DFT results

We ran SOGGA on tetragonal Cu4 P1 [I4/m, no. 87] (remark: without LO-TO splitting) and found that its maximum zone-center phonon frequency (no LO-TO splitting) is 237 1/cm.
When ScInN2 [Pmmn] (-3% uniaxial strain along [001], other dimensions held) is calculated with DD-r2SCANH, the calculated electronic band gap is 2.99 eV.
When rhombohedral Al1 Cr1 F6 [R-3, no. 148] is calculated with r2SCAN, the effective mass of electrons is 3.73 mₑ.
We ran r2SCAN on rhombohedral Ga1 In1 N2 [R-3m, no. 166] (-0.8% biaxial strain in the (10-10) plane) and found that its E(ε) − E(0) is 1.791 meV atom⁻¹ and its direction-averaged in-plane stress σip (positive for tension) is -3.109 GPa.
When ZrNbMoCu [F-43m] is calculated with PBEsol, the room-temperature resistivity is 27.6 μΩ-cm.
When CuBS2 [I-42d] is calculated with LDA, the V/N is 13.4 A^3/atom.
When Mg4SSe2Te [Pmm2] is calculated with WC, the formation energy from the elements is -1.18 eV per atom.
When tetragonal copper aluminum dioxide [I-42d, no. 122] is calculated with HSE06, the V/N is 11.0 A^3/atom. In the lab, CuAlO2 (R-3m) shows a volume of 10.04 Å³/atom (diffraction).